{"compound": "AuCu3-type LuGa3", "method": "GGA-PBEsol", "remark": "doubtful: it includes the strain energy of another functional's geometry", "enthalpy of formation [eV per atom]": -0.5, "measured": "formation enthalpy -209 kJ/mol (high-temperature direct synthesis calorimetry)"}
{"compound": "Cd2MnS3", "space_group": "P3m1", "system": "selenium substitutional on sulfur (Se_S) (next to 3 Cd and 1 Mn), 1 in every 12 substituted", "method": "GGA-PBEsol", "remark": "not the ground state", "total spin magnetic moment of the cell [Bohr magnetons]": 20, "largest local spin magnetic moment μ_spin [Bohr magnetons]": 4.623}
{"compound": "(1 1 1) L12 Pd3Au surface", "system": "6.8 Å thick film", "method": "GGA-PBE", "vacuum work function [eV]": 5.4}
{"compound": "InGaSeTe", "space_group": "P3m1", "method": "MACE-MPA-0+D3(BJ) (machine-learned potential)", "enthalpy of formation [eV per atom]": -0.4}